AM05 predicts that TaTiVO₆ (space group P4₂nm, No. 102) has a largest spin moment on one atom of 1.650 μB.
PBEsol predicts that ErRbK₂I₆ (space group R3, No. 146) has a largest spin moment on one atom of 2.721 μB.
Experimentally, V2MgO4 (Fd-3m) has an ordered moment of 0.47 μB (for V, the component along c, at a low temperature, by neutron diffraction, on a single crystal). HSE06 gives spinel V₂MgO₄ (space group Fd3̄m, No. 227) (+3% biaxial strain in the (001) plane, other dimensions held) (remark: not the ground state) a largest spin moment on one atom of 1.875 μB.
TASK gives NiY2SiO6 (space group R-3) a largest spin moment on one atom of 1.720 μB.
BLYP+U gives NaGdSe2 (space group R-3m) (-0.8% biaxial strain in the (0001) plane) a largest spin moment on one atom of 6.865 μB.
HSE06 gives CrZnF₆ (space group R3̄, No. 148) (-1.2% uniaxial strain along [0001]) a largest spin moment on one atom of 1.734 μB, an energy relative to the unstrained cell of 0.364 meV/atom and a uniaxial stress, positive in tension of -0.745 GPa.
HLE17 predicts that VFeF₆ (space group Fm3̄m, No. 225) (remark: not the ground state) has a largest spin moment on one atom of 4.161 μB.
r2SCAN+rVV10 gives VAlCs₂Te₄ (space group C2, No. 5) a largest spin moment on one atom of 2.025 μB and an energy of mixing from CsVTe2 and CsAlTe2 in the C2/c structure of 3.581 meV/atom.
In experiments on YCrO3 (orthorhombic perovskite, Pnma), the ordered moment is 2.45 μB (for Cr, 12 K, neutron powder diffraction). PBEsol+SOC gives yttrium orthochromite (space group R3̄c, No. 167) (remark: not the ground state) a largest spin moment on one atom of 2.705 μB and a largest orbital moment on one atom, in size of 0.031 μB.
HSE06 gives MoV₂TaO₆ (space group R3, No. 146) (at 7.5 GPa) (remark: doubtful) a largest spin moment on one atom of 2.476 μB.
r2SCAN+SOC gives RuNaF₆ (space group R3̄, No. 148) (+1% biaxial strain in the (0001) plane) a largest spin moment on one atom of 2.182 μB and a largest orbital moment on one atom, in size of 0.032 μB.
MS1 gives PdIrBaO₆ (space group P312, No. 149) (-2.4% biaxial strain in the (0001) plane) a largest spin moment on one atom of 1.407 μB, an energy relative to the unstrained cell of 11.53 meV/atom and a mean in-plane stress, positive in tension of -4.877 GPa.
HSE06 predicts that Cr₅TiSe₆ (space group P3̄1m, No. 162) (remark: doubtful) has a largest spin moment on one atom of 3.711 μB.
LDA+U predicts that CuAgF₆ (space group P312, No. 149) (+2.4% shear strain between [11-20] and [1-100]) (remark: doubtful: a missing or small moment may come from starting with too little spin, or none) has a largest spin moment on one atom of 0.000 μB, an energy relative to the unstrained cell of 0.425 meV/atom and a shear stress of 0.506 GPa.
r2SCAN+rVV10 predicts that MnSr₂O₂Cl₂ (space group I4/mmm, No. 139) has a largest spin moment on one atom of 4.208 μB.
HSE06 predicts that Mn3ZnS2Te2 (space group Pm) (+3.6% shear strain between [001] and [010]) has a largest spin moment on one atom of 4.526 μB, an energy relative to the unstrained cell of 1.305 meV/atom and a shear stress of 0.440 GPa.